Simulation summary

We ran SevenNet-0 (machine-learned potential) on RuCo2Ni2Si10 (I4mm) (ε_biax = -1.5% in the (001) plane) and found that its energy relative to the unstrained cell is 1.029 meV/atom and its mean in-plane stress, positive in tension is -0.902 GPa.
When Mg2CdZn3O6 (Cm) (ε_biax = +0.5% in the (001) plane) is calculated with PBE (remark: doubtful: the differences between the cells may be largely numerical noise or rounding), the mean electron mass is 0.20 electron masses.
When Au4MnO4 (I-42m) (+1.5% uniaxial strain parallel to [001]) is calculated with MACE-MPA-0 (machine-learned potential), the volume is 15.6 Å³ per atom.
When ferroelectric sodium nitrite (+1% uniaxial strain parallel to [010]) is calculated with HSE06@PBE, the computed smallest direct gap is 4.590 eV. In the lab, unstrained NaNO2 (Imm2) shows an optical gap of 3.22 eV (77 K, optical absorption onset).
When CuPt-ordered Ga0.5Al0.5As (R3m) is calculated with r2SCAN, the hole mass (harmonic mean over directions) is 0.180 m_e.
When Pb3SnTi2O9 (Cm) is calculated with PBE, the mean electron mass is 1.30 electron masses.
When FeCu3 (P4/mmm) is calculated with revPBE, the net moment is 0.00 μB per atom.
When ordered Hf0.2Ti0.8N (I4/m) is calculated with PBE, the energy of formation is -1.73 eV per atom.
We ran PBEsol on YRu4Al8 (I4/mmm) and found that its density of states within about 0.4 eV of the Fermi level is 0.717 states/eV per atom.
We ran vdW-DF-C09 on Ti2RhCu (P4/mmm) and found that its computed band gap is 0.00 eV.
When a free-standing 2D crystal of HfZr2S6 (+3% in-plane uniaxial strain perpendicular to the shortest lattice vector) is calculated with PBEsol, the transverse strain in the plane is -0.486 %.
We ran PBE on Cd4SnS3Te2 (I4mm) and found that its computed band gap is 0.00 eV.
When Ca2BiNbO6 (I4/m) (fixed Sr2BiNbO6 cell) is calculated with PBEsol, the mean electron mass is 0.62 electron masses.
We ran r2SCAN on Ta2Nb3TiC6 (Pm) (-3.6% uniaxial strain parallel to [010]) and found that its density of states within about 0.4 eV of the Fermi level is 0.323 states/eV per atom, its energy relative to the unstrained cell is 25.43 meV/atom and its uniaxial stress, positive in tension is -20.21 GPa.
We ran r2SCAN on cubic perovskite barium ruthenium trioxide (at 6 GPa) and found that its net moment is 0.43 μB per atom. Experimentally, BaRuO3 (3C cubic perovskite, Pm-3m) at ambient pressure has a saturation moment per atom of 0.16 μB.
When ZrCo2 (Fd-3m) (under biaxial strain of +1.5% in the (001) plane, other dimensions fixed) is calculated with EAM (force field), the energy relative to the unstrained cell is 6.654 meV/atom and the mean in-plane stress, positive in tension is 4.934 GPa.
We ran PBEsol on GaN (gallium(III) nitride) (ε_biax = +3.6% in the (11-20) plane) (remark: doubtful) and found that its mean electronic relative permittivity is 6.327 and its long-wavelength refractive index (mean over directions) is 2.515. In experiments on unstrained GaN (hexagonal, P63mc), the electronic permittivity is 5.35 (298 K) and the refractive index is 2.4.
When W2MoO9 (Cmmm) (ε_biax = -1.6% in the (001) plane) is calculated with PW91, the energy relative to the unstrained cell is 11.16 meV/atom and the mean in-plane stress, positive in tension is -7.539 GPa.
We ran PBEsol on pyrochlore yttrium hafnate (Fd-3m) (at 16 GPa) and found that its volume is 11.8 Å³ per atom.
We ran PBE on ordered Ba0.5Sr0.5MnO3 (P-6m2) (+2.4% uniaxial strain parallel to [1-100]) (remark: not the ground state; doubtful: the gap is so narrow that the bands may be inverted) and found that its mean electron mass is 0.84 electron masses.
When Sr2AlNbO6 (P4/mmm) is calculated with PBEsol (remark: doubtful), the mean electron mass is 0.40 electron masses.
We ran LDA on TaPbSe2 (P-6m2) and found that its density of states within about 0.2 eV of the Fermi level is 0.439 states/eV per atom and its mean Fermi velocity is 4.885 10⁵ m/s.
We ran PET-OMat-S (machine-learned potential) on Sc2GaN3 (I4/mmm) and found that its lowest optical phonon at the zone centre (negative if imaginary) is -54.17 cm⁻¹.
We ran PBEsol on AlCo (P-6m2) and found that its density is 5.997 g/cm³, its mean distance to the nearest neighbour is 2.441 Å, its lattice constant a is 2.706 Å, its lattice constant c is 3.753 Å and its mean distance from the Al site to its 6 nearest neighbours is 2.441 Å. In experiments on AlCo (B2, Pm-3m), the density is 6.14 g/cm³ (from lattice parameters).